Calculated properties

compound; space group; system; method; volume per atom [Å³ per atom]; observed
Sc₂In₂GaN₅; Imm2, No. 44; -; SevenNet-0 (machine-learned potential); 11.9; -
Ti₄VCN₄; R3m, No. 160; -0.75% isotropic strain within the (0001) plane; GFN1-xTB (tight binding); 8.8; -
KBSi2O6; P212121; at 1.5 GPa; PET-OMAD-S+D3(BJ) (machine-learned potential); 11.7; KBSi2O6 (P212121) at ambient pressure: volume = 12.23 Å³/atom (diffraction)
Nb₂SSe₃; P3m1, No. 156; -; GFN1-xTB (tight binding); 17.2; -
Pb2InTaO6; P4/mmm; -; DFT (PBE); 14.2; -
Ti₃V₃Al₂C₄; P-3m1, No. 164; -; PET-MAD-S 1.6 (machine-learned potential); 11.7; -
Ti₄In₂CN; P-3m1, No. 164; -; MACE-MPA-0 (machine-learned potential); 14.9; -
MgCdHg₂S₄; Pmm2, No. 25; -; DFT (PBE); 25.7; -